First-principles data

MnS (Cmc21) | r²SCAN0 | calculated band gap: 4.73 eV
Bi₄OSe₄Te (Cm, No. 8) | r²SCAN+rVV10 | calculated band gap: 0.38 eV
K₅RbS₆ (Amm2, No. 38), (100) biaxial strain, ε_∥ = -4.5%, ε_⊥ = 0 | HSE06@PBE | calculated band gap: 2.52 eV
Ta₄VN₅ (P6̄m2, No. 187), biaxially strained by +1.6% in the (0001) plane | WC | calculated band gap: 0.00 eV
RuIrO₄ (P4̄2₁m, No. 113) | DFT (r2SCAN) | calculated band gap: 0.00 eV
In2CuSn (C2/m), at 1.5 GPa | DFT (PBEsol) | calculated band gap: 0.00 eV
HfZr2TiO8 (P-42m), at 10 GPa | DFT (PBE) | calculated band gap: 3.46 eV
BIBO (BiB₃O₆), -2.4% [001] uniaxial strain | GW (G₀W₀@PBE) | calculated band gap: 5.75 eV; vs observed: unstrained BiB3O6 (C2): band gap = 4.55 eV (single crystal)
Be₃CaO₄ (I4̄2m, No. 121) | hybrid DFT (HSE06) | calculated band gap: 6.77 eV
In₂Ga₃AlAs₆ (P1, No. 1), biaxially strained by -2.4% in the (001) plane | DFT (r2SCAN) | calculated band gap: 0.76 eV
MgZn₂O₃ (Cm, No. 8) | r²SCAN+rVV10 | calculated band gap: 1.78 eV; vs observed: MgZn2O3 (alloy, P63mc): band gap = 3.99 eV (film, optical transmission)
cubic PbTiO3 (Pm-3m) | GW (G₀W₀@PBE) | calculated band gap: 2.83 eV
PtNiTe₂ (P3̄m1, No. 164), -1.5% [11̄00] uniaxial strain | DFT (PBEsol) | calculated band gap: 0.00 eV
Pb₂ZrTiO₆ (Pmm2, No. 25) | SCAN | calculated band gap: 2.73 eV
Ga₂AlN₃ (P3m1, No. 156), biaxially strained by +1.6% in the (101̄0) plane | HSE06@PBE | calculated band gap: 3.39 eV; vs observed: Ga2AlN3 (alloy, P63mc): band gap = 4.09 eV (film, photoluminescence peak)
chalcopyrite NaPN₂, biaxially strained by -1.6% in the (001) plane | DFT (PBEsol) | calculated band gap: 4.61 eV